Calculated properties

crystal, symmetry, case, functional, remark, highest-frequency Γ mode without LO–TO splitting [cm-1], experiment
rhombohedral cadmium cyanamide (CdCN2), R-3m, applied [0001]–[11-20] shear of +1.5%, N12, without LO-TO splitting, 2135, -
orthorhombic NbNiIrPt, Pmmm, -, HSE06 hybrid DFT, without LO-TO splitting, 202, -
IrCu5, R32, -, GGA-PBEsol, without LO-TO splitting, 255, -
Ca3In2Sn, Cmmm, -, PET-MAD-S 1.6 (machine-learned potential), without LO-TO splitting, 195, -
AgCuSn, Cc, -, GGA-PBEsol, without LO-TO splitting, 166, -
Nb4S3Se5, P3m1, -2.4% uniaxial strain along [1-100], r2SCAN+D3(BJ), without LO-TO splitting, 377, -
VAsO5, P4/nmm, -, PBEsol+U+D3(BJ)-ATM, without LO-TO splitting, 1011, -
orthorhombic ordered Ga0.6Al0.4As0.2P0.8, Imm2, -, GGA-PBEsol, without LO-TO splitting, 453, -
hexagonal KInO2, P63/mmc, (11-20) plane strained biaxially by +2%, HSE06 hybrid DFT, without LO-TO splitting, 512, -
rhombohedral CdPbF6, R-3, -, GGA-PBEsol, without LO-TO splitting, 521, -
Ta2VMo, Fm-3m, -, AM05, without LO-TO splitting, 249, -
tetragonal AlScZr2, P4mm, -, MACE-MPA-0 (machine-learned potential), without LO-TO splitting, 248, -
Nb, Fddd, +0.75% biaxial strain in the (010) plane, PET-OMAD-S (machine-learned potential), without LO-TO splitting, 205, -
MoPt2-type VPt2, Immm, (010) plane strained biaxially by -0.75%, MEAM (force field), without LO-TO splitting, 254, -
cubic MgHfIrAl, F-43m, with the lattice vectors of MgHfIrGa, SevenNet-0 (machine-learned potential), without LO-TO splitting, 256, -
tetragonal ZrNi6Al, P4/mmm, at a pressure of 16 GPa, HSE06 hybrid DFT, without LO-TO splitting, 371, -
monoclinic Pb3Zn2Te5, C2/m, -, GGA-PBEsol, without LO-TO splitting, 150, -
tetragonal Cs2MgH4, I4/mmm, -, r2SCAN meta-GGA, without LO-TO splitting, 1051, -
cubic CaLi, Pm-3m, -, SevenNet-0 (machine-learned potential), without LO-TO splitting, 183, -
monoclinic Bi2OS2, C2/m, -, r2SCAN+D3(BJ), without LO-TO splitting, 579, -
CsRbMg2As2, P4mm, -, vdW-DF3-opt1, without LO-TO splitting, 286, -
monoclinic Ca6S5Te, C2/m, -, PET-OMAD-S (machine-learned potential), without LO-TO splitting, 275, -
monoclinic ordered Hf0.5Zr0.5STe, Cm, -, r2SCAN+D3(BJ), without LO-TO splitting, 308, -
cubic gallium(III) phosphide (GaP), Pa-3, -, r2SCAN meta-GGA, without LO-TO splitting, 372, "GaP (F-43m): highest zone-centre phonon = 366 cm⁻¹ (300 K, infrared reflectivity)"